DFT results

* UAs2 (space group P4/nmm): r2SCAN meta-GGA density 9.78 g/cm³, energy above competing phases -20 meV/atom, cohesive energy 4.59 eV/atom, states at Fermi level 0.73 per eV per atom
* CeSbSe (space group P4/nmm): r2SCAN meta-GGA volume 27 Å³ per atom
* antimony telluroiodide (SbTeI) (space group C2/m): r2SCAN+D3 formation energy -0.3 eV per atom; vs experimental value: formation enthalpy = -55.9 kJ/mol (at 298 K, by electromotive force measurements)
* Pd3Sb (space group I-4): r2SCAN meta-GGA magnetic moment 0.0 μB per atom
* RbGa3 (space group I-4m2): DFT (PBE) formation energy -0.2 eV per atom
* ZrPt (space group Pnma): r2SCAN meta-GGA density 12.43 g/cm³, energy above competing phases 16 meV/atom, cohesive energy 6.88 eV/atom, states at Fermi level 0.65 per eV per atom
* NaIn4Br5 (space group Amm2): r2SCAN+rVV10 magnetic moment 0.0 μB per atom
* Cr2S2ICl (space group Pmm2): r2SCAN+rVV10 calculated least direct gap 0.82 eV
* Ca3(SO4)2(TeO3) (space group P1): r2SCAN meta-GGA magnetic moment 0.0 μB per atom
* Rb2TlLu2F9 (space group P-3m1): HSE06 hybrid DFT formation energy -3.4 eV per atom
* Tl2Pb2Te3 (space group Fdd2): HSE06 hybrid DFT calculated least direct gap 1.35 eV
* CsMo3Te6 (space group P-1): r2SCAN meta-GGA formation energy -0.5 eV per atom
* CrPdAs (space group P4/nmm): DFT (PBE) volume 16 Å³ per atom
* ZrHgSnTe (space group P4/nmm): r2SCAN meta-GGA density 8.64 g/cm³, energy above competing phases 46 meV/atom, cohesive energy 3.46 eV/atom, states at Fermi level 0.19 per eV per atom
* NbNI (space group P4/nmm): r2SCAN+rVV10 calculated band gap 0.1 eV
* Li3Mg2Hf2B2 (space group P-6m2): r2SCAN meta-GGA magnetic moment 0.0 μB per atom
* C14 Ti2Ni3Si: DFT (PBE) calculated band gap 0.0 eV
* Zr2IrAl3 (space group R-3m): r2SCAN meta-GGA volume 17 Å³ per atom
* BeBCN3 (space group P1): r2SCAN meta-GGA calculated least direct gap 2.68 eV
* tetragonal pentavanadium trisilicide: r2SCAN meta-GGA magnetic moment 0.0 μB per atom
* BiThTe (space group P4/nmm): r2SCAN+rVV10 density 10.13 g/cm³, energy above competing phases -33 meV/atom, cohesive energy 4.92 eV/atom, states at Fermi level 0.48 per eV per atom
* Mn2WMoO6 (space group P1): r2SCAN+U density 6.83 g/cm³
* boron oxyfluoride (BOF) (space group Amm2): HSE06 hybrid DFT calculated band gap 8.9 eV
* WF3 (space group Pm-3m): HSE06+D3 magnetic moment 0.0 μB per atom
* Li7MgN3 (space group R-3m): DD-r2SCANH excess of the least direct gap over the band gap by DD-r2SCANH 1.00 eV
* NaBa2Pt3 (space group R-3m): rev-vdW-DF2 density 10.86 g/cm³, energy above competing phases 109 meV/atom, states at Fermi level 0.69 per eV per atom
* monoclinic zirconium dioxide: diffusion Monte Carlo on cohesion (with LDA's fixed nodes, against r2SCAN+rVV10) correction by diffusion Monte Carlo to the cohesive energy -0.07 eV per atom
* LaAuSn (space group F-43m): r2SCAN+rVV10 magnetic moment 0.0 μB per atom
* BaPuF6 (space group C2): r2SCAN meta-GGA volume 15 Å³ per atom
* WOsPt (space group P21/m): r2SCAN meta-GGA density 21.13 g/cm³, energy above competing phases 41 meV/atom, cohesive energy 7.41 eV/atom, states at Fermi level 0.41 per eV per atom
* Li2MnN2 (space group P-3m1): r2SCAN meta-GGA volume 8 Å³ per atom
* BaSr3Sb2O (space group I4mm): r2SCAN meta-GGA magnetic moment 0.0 μB per atom